Simulation summary

We ran DFT-PBEsol on Hf(CN2)2 [#70] and found that its E_f is -0.51 eV atom⁻¹.
We ran DFT-PBEsol on Ba4ScSnSb2O12 [#166] and found that its shear modulus is 89 GPa and its Young's modulus is 221 GPa.
We ran r²SCAN+U on the (011) surface of K5CuO4 [P21/c] (remark: may be polar) and found that its E_surf is 0.47 J/m2.
We ran DFT (r2SCAN) on Gd2Hf4O11 [#8] and found that its min ω_opt(Γ) is 92 cm^-1.
We ran G0W0 with spin-orbit coupling on K2Se5 [#19] and found that its theoretical band gap is 1.84 eV.
When Ca2ScIn2GaO8 [#26] is calculated with hybrid DFT (HSE06), the E_f is -2.46 eV atom⁻¹.
Measurements on CdO (Fm-3m) find a volume of 12.95 Å³/atom (diffraction). We ran DFT (r2SCAN) on wurtzite CdO and found that its cell volume per atom is 16.2 Å³/atom.
When Na2CoF4 [Pbam] is calculated with hybrid DFT (HSE06), the theoretical band gap is 5.06 eV.
When Na4Fe3Ge3O12(O3) [#81] is calculated with r²SCAN+U, the net magnetization is 0.04 μB per atom.
When Cs2SnBrCl5 [#107] is calculated with DFT (r2SCAN), the crystal density is 3.60 g/cm3, the decomposition energy ΔEd (compound minus competing phases) is 3 meV per atom and the cohesive energy Ec is 3.12 eV atom⁻¹.
When W2IrB2 [#71] is calculated with r²SCAN+rVV10, the E_f is -0.33 eV atom⁻¹.
When Na2BiNi2V3O12 [#142] is calculated with r²SCAN+U, the theoretical Eg (direct) is 2.90 eV.
We ran r²SCAN+rVV10 on RbPrZnS3 [Pnma] (remark: 4f moments left out) and found that its net magnetization is 0.00 μB per atom.
We ran r²SCAN, of the electrons alone, at long wavelengths on SrLa2Si2O8 [#166] and found that its refractive index anisotropy (Δn) is 0.047 and its refractive index is 1.943.
We ran DFT (r2SCAN) on the (112) surface of Ba4Zr3TiO12 [I4mm] and found that its E_surf is 1.33 J/m2.
We ran DFT (r2SCAN) on InAlN2 [#122] and found that its E_f is -0.83 eV atom⁻¹.
When SrCaTa4Si8O28 [#1] is calculated with hybrid DFT (HSE06), the theoretical Eg (direct) is 5.50 eV.
We ran DFT (r2SCAN) on the (111) surface of FePtAl2 [P4/mmm] and found that its work function Φ is 4.69 eV.
We ran r²SCAN+U on FeCr(BO3)2 [#148] and found that its B0 is 205 GPa.
When a (101)-oriented CaFeO3 surface [#11] is calculated with DFT (r2SCAN), the E_surf is 0.54 J/m2.
We ran r²SCAN+rVV10 on a (001)-oriented ReF4 surface [#139] and found that its ionization potential is 8.02 eV.
When a (331)-oriented Ti2Ni-type Hf2Ni surface (NM calculation) is calculated with DFT (r2SCAN), the E_surf is 2.11 J/m2.
We ran DFT (r2SCAN) on Mo3Tc2Si3 [#193] and found that its cell volume per atom is 13.9 Å³/atom.
When the (100) surface of ZnCo2O4 [Fd-3m] (no spin) is calculated with DFT (r2SCAN), the ionization potential is 4.62 eV.
We ran B3LYP on Li2Ti2NbPd2AuCdAl2 [Imm2] and found that its cell volume per atom is 16.5 Å³/atom.
When AgPt3O6 [Cmmm] is calculated with DFT (r2SCAN), the shear modulus is 69 GPa and the Young's modulus is 186 GPa.
When Bi7Pt10O24 [#1] is calculated with DFT-PBEsol, the shear modulus is 46 GPa and the Young's modulus is 124 GPa.
When Mn3Co [#71] is calculated with DFT (r2SCAN), the E_f is -0.12 eV atom⁻¹.
We ran DFT (r2SCAN) on YNbB4 [#55] and found that its r2SCAN square-wire resistivity ρ (w = 8 nm, T = 300 K, any SOC correction included) is 57.5 micro-ohm cm, its Drude relaxation time at 300 K is 28.3 fs, its r2SCAN Ziman electron-phonon resistivity at 77 K, SOC-corrected where applicable is 2.89 micro-ohm cm, its r2SCAN plasma frequency is 1.97 eV, its phonon-limited TCR at 300 K (r2SCAN, including any SOC correction) is 0.487 % per K and its maximum-to-minimum directional resistivity ratio from r2SCAN with any spin-orbit coupling correction is 2.47.
When Hf5AuBi2 [#62] is calculated with Meep, on r²SCAN, the photomask dense-line image contrast is 93.9 % and the best focus (BF) difference between two pitches on the photomask is 7.6 nm.
When the (112) surface of CdAs4 [P41212] is calculated with r²SCAN+rVV10, the E_surf is 0.65 J/m2.
When MnCu2 [#139] is calculated with DFT (r2SCAN), the B0 is 136 GPa.